{"formula": "tetragonal beryllium cobalt iron oxide (Be3CoFe8O16)", "sg": "P-4m2, #115", "xc": "PBE+U", "ΔEf [eV atom⁻¹]": -1.88}
{"formula": "monoclinic BiBr2CuI2", "sg": "P2/m, #10", "case": "P = 1.5 GPa", "xc": "PBE+D3(BJ)", "calculated band-gap energy [eV]": 0.38}
{"formula": "NaAgO", "sg": "I4/mmm", "xc": "DFT (PBE)", "ΔEf [eV atom⁻¹]": -0.84}
{"formula": "tetragonal lead zirconium tantalum oxide (Pb2ZrTaO6)", "sg": "P4/mmm, #123", "case": "P = 8 GPa", "xc": "DFT (PBEsol)", "volume per atom [Å³/atom]": 13.2}
{"formula": "orthorhombic hafnium titanium nitride (HfTi4N5)", "sg": "Immm, #71", "xc": "DFT (PBE)", "ΔEf [eV atom⁻¹]": -1.92}
{"formula": "fluorite-type LaH2", "sg": "Fm-3m", "xc": "DFT (PBE)", "volume per atom [Å³/atom]": 15.2, "measured": "volume 15.09 Å³/atom (diffraction)"}
{"formula": "tetragonal potassium tantalum niobium oxide (K2TaNbO6)", "sg": "P4/mmm, #123", "case": "under biaxial strain of +1% in the (001) plane", "xc": "HSE06@PBE", "calculated smallest direct gap [eV]": 3.814}
{"formula": "cubic titanium oxide (TiO2)", "sg": "Fd-3m, #227", "xc": "DFT (PBEsol)", "remark": "doubtful", "hole effective mass (harmonic mean over directions) [m_0]": 1.261, "measured": "TiO2 (anatase, I41/amd): hole mass 0.8 m_e"}
{"formula": "1T-NbSe2", "sg": "P-3m1", "xc": "PBE+D3(BJ)", "remark": "without LO-TO splitting", "highest-frequency Γ mode without LO–TO splitting [1/cm]": 310}
{"formula": "hcp Ru", "xc": "AM05", "mean density of states in a window of roughly ±0.2 eV centred on EF [states/eV per atom]": 0.788, "mean Fermi velocity ⟨vF⟩ [10⁵ m/s]": 6.600}
{"formula": "tetragonal C5Si4Sn", "sg": "I-4, #82", "case": "P = 12 GPa", "xc": "DFT (PBEsol)", "calculated smallest direct gap [eV]": 2.064}
{"formula": "monoclinic S3Sb2", "sg": "C2/m, #12", "xc": "r²SCANh", "calculated band-gap energy [eV]": 1.83, "measured": "S3Sb2 (antimonite, Pnma): band gap 1.7 eV"}
{"formula": "orthorhombic NbMo5 intermetallic", "sg": "Cmmm, #65", "case": "under biaxial strain of +2% in the (001) plane", "xc": "r2SCAN meta-GGA", "mean density of states in a window of roughly ±0.2 eV centred on EF [states/eV per atom]": 0.508}
{"formula": "tetragonal vanadium manganese arsenide (VMnAs)", "sg": "P4/nmm, #129", "case": "under biaxial strain of +2.25% in the (100) plane", "xc": "DFT (PBEsol)", "remark": "doubtful: the cells may differ in a second way, such as a distortion that only some of them made, so their differences needn't come from the stated change", "ρ_calc [g/cm³]": 7.406, "average nearest-neighbor distance [Å]": 2.473, "distance from vanadium to the closest atom in its first coordination shell [Å]": 2.501, "longest V–X distance (X = first-shell neighbor) [Å]": 2.850, "strain perpendicular to the (100) plane [%]": -4.009}
{"formula": "hexagonal terbium vanadium germanide (TbV6Ge6)", "sg": "P6/mmm, #191", "xc": "DFT (PBE)", "volume per atom [Å³/atom]": 15.6}
{"formula": "orthorhombic Ca2F2O", "sg": "Cmmm, #65", "case": "at the lattice parameters of Sr2OF2", "xc": "r2SCAN meta-GGA", "average nearest-neighbor distance [Å]": 2.417, "average nearest-neighbor distance at the 6-coordinate Ca site [Å]": 2.513}